NbF5 (space group C2/m) by BLYP (remark: it relaxed far from the starting structure) => ΔHf -3.24 eV atom⁻¹; vs expt.: formation enthalpy = -1813.8 kJ/mol (298 K)
CuInTe2 (copper indium ditelluride) (space group I-42d, #122) by BEEF-vdW => ΔHf -0.27 eV atom⁻¹; vs expt.: formation enthalpy = -107.1 kJ/mol
C49 zirconium disilicide by SCAN => ΔHf -0.64 eV atom⁻¹; vs expt.: formation enthalpy = -159 kJ/mol, or -0.549 eV/atom (C49, 298 K)
tetragonal perovskite barium metatitanate by PBEsol => ΔHf -3.23 eV atom⁻¹; vs expt.: formation enthalpy = -1659.8 kJ/mol, or -3.4405 eV/atom (298 K)
GaPd2 (space group Pnma, #62) by PET-MAD (a learned potential that was trained on r2SCAN), at its own relaxed structure and not DFT's => ΔHf -0.66 eV atom⁻¹; vs expt.: formation enthalpy = -193.2 kJ/mol (powder, direct synthesis calorimetry)
ZrTe3O8 (space group Ia-3) by HSE06 => ΔHf -1.63 eV atom⁻¹
GdPt (space group Pnma) by r2SCAN => ΔHf -1.29 eV atom⁻¹; vs expt.: formation enthalpy = -218.6 kJ/mol, or -1.133 eV/atom (powder, direct synthesis calorimetry)
C15 V2Hf (space group Fd-3m, #227) by rVV10 => ΔHf 0.04 eV atom⁻¹
YbB6 (space group Pm-3m) by AM05 => ΔHf -0.39 eV atom⁻¹
B2 ZnCu by BLYP => ΔHf -0.04 eV atom⁻¹; vs expt.: formation enthalpy = -23.45 kJ/mol, or -0.1215 eV/atom (β′, 298 K)
zinc-blende ZnTe by RPBE => ΔHf -0.49 eV atom⁻¹; vs expt.: formation enthalpy = -28.1 kcal/mol (298 K)
SnNb2O6 (space group C2/c) by revPBE+D3 => ΔHf -2.26 eV atom⁻¹
CsNO3 (caesium nitrate) (space group P31, #144) by MACE-MPA-0 (a learned potential that was trained on PBE), at its own relaxed structure and not DFT's => ΔHf -0.95 eV atom⁻¹; vs expt.: formation enthalpy = -506 kJ/mol, or -1.05 eV/atom (298 K)
PrNi (space group Cmcm) by B3LYP => ΔHf -0.42 eV atom⁻¹; vs expt.: formation enthalpy = -56.2 kJ/mol (CrB type)
CoFe2O4 (space group Imma) by r2SCAN+U => ΔHf -1.60 eV atom⁻¹; vs expt.: CoFe2O4 (Fd-3m): formation enthalpy = -1089 kJ/mol (298 K, Kubaschewski's thermochemical tables)
NbI5 (niobium(V) iodide) (space group P-1, #2) by optB86b-vdW => ΔHf -0.43 eV atom⁻¹; vs expt.: NbI5 (phase not stated): formation enthalpy = -64.7 kcal/mol (298 K)
ZnNd2BaO5 (space group I4/mcm, #140) by PBE+D3 => ΔHf -2.83 eV atom⁻¹
Heusler MnRu2Si (space group Fm-3m, #225) by OFR2 => ΔHf -0.48 eV atom⁻¹
gamma-caesium lead triiodide by revTPSS => ΔHf -1.06 eV atom⁻¹; vs expt.: formation enthalpy = -538.9 kJ/mol, or -1.117 eV/atom (solution calorimetry in DMSO)
UO (space group Fm-3m) by MS2 => ΔHf -2.16 eV atom⁻¹
211 MAX phase AlNb2C by PBE0 => ΔHf -0.68 eV atom⁻¹
B2 TiNi (space group Pm-3m) by HSE06+D3 => ΔHf -0.43 eV atom⁻¹; vs expt.: formation enthalpy = -67.7 kJ/mol (B2, 298.15 K, calorimetry)
BiPS4 (bismuth tetrathiophosphate) (space group Ibca, #73) by HSE06, corrected for spin-orbit coupling => ΔHf -0.28 eV atom⁻¹
W18O49 (space group P2/m) by B3LYP => ΔHf -2.30 eV atom⁻¹; vs expt.: formation enthalpy = -13800 kJ/mol, or -2.13 eV/atom (monoclinic)
Cu2Sb-type dimanganese antimonide by revPBE => ΔHf 0.01 eV atom⁻¹; vs expt.: formation enthalpy = -27.6 kJ/mol (powder, 298 K, high-temperature direct synthesis calorimetry)
Bi2PbS4 (space group Pnma, #62) by PBE (remark: it relaxed far from the starting structure) => ΔHf -0.42 eV atom⁻¹
L12 Pt3Fe by MACE-MPA-0 (a learned potential that was trained on PBE), at its own relaxed structure and not DFT's => ΔHf -0.21 eV atom⁻¹; vs expt.: formation enthalpy = -82.6 kJ/mol (give or take 0.024)
monoclinic potassium hexafluoroyttrate by r2SCAN0 => ΔHf -3.65 eV atom⁻¹
ZnCs2Ge3S8 (space group P21/c, #14) by r2SCAN (remark: it relaxed far from the starting structure) => ΔHf -0.86 eV atom⁻¹
α-dibismuth triselenide by r2SCAN-L => ΔHf -0.44 eV atom⁻¹; vs expt.: formation enthalpy = -139.6 kJ/mol, or -0.2894 eV/atom (powder, 298 K, EMF of concentration cells)
Au2LaGe2 (space group I4/mmm, #139) by revPBE => ΔHf -0.60 eV atom⁻¹
layered perovskite SRO214 (space group I4/mmm, #139) by vdW-DF3-opt2 => ΔHf -2.34 eV atom⁻¹